Computed values

formula & symmetry & case & method & mean atomic volume [A^3/atom] & experiment \\
\hline
Hf$_3$TiTa$_4$Si$_4$ & No. 38 & -3% [010] uniaxial strain & r2SCAN & 17.1 & - \\
GaAlPAs & No. 25 & at 1.5 GPa & PBEsol & 21.1 & - \\
CoPtNi$_4$ & No. 6 & - & PBEsol & 11.3 & - \\
W2Cu5Pt7Ni2 & I-42m & - & r2SCAN & 13.7 & - \\
Mo6SnPb & P4/mmm & - & r²SCAN+rVV10+SOC & 16.8 & - \\
Li$_4$Ba$_2$SrCaP$_4$ & No. 12 & -1.5% [100] uniaxial strain & PET-OMat-S (machine-learned potential) & 23.0 & - \\
GeSi$_5$N$_8$ & No. 82 & - & GFN1-xTB (tight binding) & 10.6 & - \\
MgZn2Te3 & Imm2 & - & r2SCAN & 30.2 & - \\
MgRh$_4$ZnGa$_2$ & No. 123 & P4/mmm ordered phase, 33% dissimilar pairs & r2SCAN & 13.7 & - \\
In$_3$GaP$_2$Sb$_2$ & No. 6 & - & PBEsol & 28.4 & - \\
selenium dioxide & No. 136 & - & BEEF-vdW & 12.3 & SeO2 (P42/mbc): volume 14.75 Å³/atom (286 K, diffraction) \\
HgGaCl$_4$ & No. 2 & - & HSE06+D3 & 29.4 & - \\
ordered Ni3Al0.5Ga0.5Si2 & No. 191 & - & r²SCAN+rVV10 & 12.8 & - \\
Hf2CN & C2/m & - & PET-OMat-S (machine-learned potential) & 12.1 & - \\
AuAg & No. 166 & - & r2SCAN & 17.4 & - \\
Li$_{14}$Mn$_2$O$_9$ & No. 147 & - & MACE-MPA-0+D3(BJ) (machine-learned potential) & 9.4 & - \\
Ba$_2$HfOS$_3$ & No. 71 & (001)-plane biaxial strain: +0.5% & vdW-DF-cx & 24.0 & - \\
HgMg$_7$S$_6$Se$_2$ & No. 156 & - & PBEsol & 23.8 & - \\
MgZnSiAl$_2$ & No. 107 & - & SevenNet-0 (machine-learned potential) & 17.9 & - \\
AlB2N2As & Fmm2 & - & r²SCAN+rVV10 & 11.9 & - \\
Ir5Si3 & Cmmm & - & PET-OMat-S (machine-learned potential) & 13.7 & - \\
AgAuCdSiS$_4$ & No. 82 & - & MACE-MPA-0 (machine-learned potential) & 22.7 & - \\
Ge2Sb2Se5 & Cm & +1% uniaxial strain along [100] & SOGGA & 24.7 & - \\
SrCuF$_4$ & No. 63 & - & r2SCAN & 13.5 & SrCuF4 (I4/mcm): volume 14.16 Å³/atom (diffraction) \\
Li$_3$AgLu$_4$Se$_8$ & No. 164 & - & r2SCAN & 22.7 & - \\
Y$_4$SnGeSe$_2$ & No. 10 & - & PBEsol & 25.0 & - \\
Ir3Pd5 & P4/mmm & - & r2SCAN & 14.7 & - \\
cubic perovskite potassium niobate & - & at 12 GPa & r2SCAN & 12.1 & KNbO3 (P4mm) at ambient pressure: volume 12.98 Å³/atom (diffraction) \\
niobium tetratelluride & No. 124 & - & r2SCAN & 30.2 & volume 27.67 Å³/atom (diffraction) \\
Ca$_2$TiSe$_4$ & No. 65 & - & r2SCAN & 27.4 & - \\
PtTa2S4Se2 & C2/m & -1.2% uniaxial strain along [010] & r²SCAN+D3(BJ) & 20.1 & - \\
PbSnS$_3$ & No. 127 & - & MACE-MPA-0 (machine-learned potential) & 24.6 & - \\